DFT results

Formula  Symmetry  System  experiment  Theory  Remark  Result
Cs2InF5  P4/mmm  neutral F vacancy (5-fold site), 32-atom cell  -  DD-r²SCANH  -  calculated widest gap near the Fermi level 5.267 eV; calculated gap between filled and empty levels 4.655 eV; net spin moment of the cell 1 μB; largest spin moment on one atom 0.146 μB
delafossite AgAlO2  R-3m  Nb_{Al}, 1 in 13  undoped AgAlO2 (R-3m): optical gap = 3.6 eV (powder, diffuse reflectance)  HSE06  -  calculated widest gap near the Fermi level 2.108 eV; calculated gap between filled and empty levels 0.169 eV
wakefieldite (YVO4)  -  Re_{Y}, 1 in 8  undoped YVO4 (zircon, I41/amd): band gap = 3.8 eV (single crystal, optical absorption and reflectance)  r²SCAN+rVV10  -  calculated widest gap near the Fermi level 1.515 eV; calculated gap between filled and empty levels 0.560 eV
cubic ZnO2  Pa-3  Zr_{Zn}, 1 in 16  ZnO2 (Pa-3): band gap = 4.6 eV (nanostructure, optical absorption)  PBEsol  -  calculated widest gap near the Fermi level 0.543 eV; calculated gap between filled and empty levels 0.290 eV
hexagonal Bi2Si3O9  P63/m  K_{Bi}, 1 in 4  -  CAM-B3LYP  doubtful  calculated widest gap near the Fermi level 5.163 eV
tetragonal TiPtO4  I41md  -  -  HSE06  -  calculated widest gap near the Fermi level 2.336 eV; calculated gap between filled and empty levels 2.336 eV
orthorhombic Ca3MnN3  Cmcm  O_{N} (5-fold site), 1 in 12  -  HSE06  -  calculated widest gap near the Fermi level 1.195 eV; calculated gap between filled and empty levels 1.195 eV; net spin moment of the cell 1 μB; largest spin moment on one atom 2.676 μB
monoclinic MgSn3Zn2O6  Cm  -  -  rVV10  -  calculated widest gap near the Fermi level 1.356 eV; calculated gap between filled and empty levels 1.356 eV
SrAlVO5  C2/c  -  -  r²SCAN+D3(BJ)  -  calculated widest gap near the Fermi level 2.638 eV; calculated gap between filled and empty levels 2.638 eV
trigonal InAl3PAs3  P3m1  -  -  HISS  -  calculated widest gap near the Fermi level 2.011 eV; calculated gap between filled and empty levels 2.011 eV
MgCd4Te5  R3m  -  -  r2SCAN  -  calculated widest gap near the Fermi level 1.388 eV; calculated gap between filled and empty levels 1.388 eV
orthorhombic Cd5ZnSTe5  Pmm2  -  -  vdW-DF-cx  -  calculated widest gap near the Fermi level 0.527 eV; calculated gap between filled and empty levels 0.527 eV
rhombohedral CdZn5S6  R3  Cl_{S} (site 4 of 4), 1 in 12  -  r2SCAN  -  calculated widest gap near the Fermi level 2.250 eV; calculated gap between filled and empty levels 0.000 eV
orthorhombic Zr3Ge3N8  Imm2  -  -  r2SCAN  -  calculated widest gap near the Fermi level 1.139 eV; calculated gap between filled and empty levels 1.139 eV
orthorhombic MgHg3Te4  Pmn21  V_{Te}[0] (site 2 of 3), 32-atom cell  -  optB88-vdW  -  calculated widest gap near the Fermi level 0.732 eV; calculated gap between filled and empty levels 0.732 eV
trigonal Ba5Nb4O15  P-3m1  Sn_{Nb} (6-fold site), 1 in 4  undoped Ba5Nb4O15 (layered perovskite, P-3m1): band gap = 3.85 eV  optB88-vdW  doubtful: the moment doesn't fit the electron count, so bands are partly filled on this k-mesh  calculated widest gap near the Fermi level 3.037 eV; calculated gap between filled and empty levels 0.000 eV